First-principles data

monoclinic GaAlO3(100) [No. 12] / r2SCAN / ionization potential 7.1 eV
β-NaFeO2-type LiInS2 / PBE0 / volume per atom 23 Å^3/atom [lab value: volume = 22.43 Å³/atom (diffraction)]
MgNbO3(10-12) [No. 165] / r2SCAN (remark: may be polar) / specific surface energy 1.7 J m⁻²
SnV2O7 [No. 205] / r2SCAN / E_f -2.3 eV atom⁻¹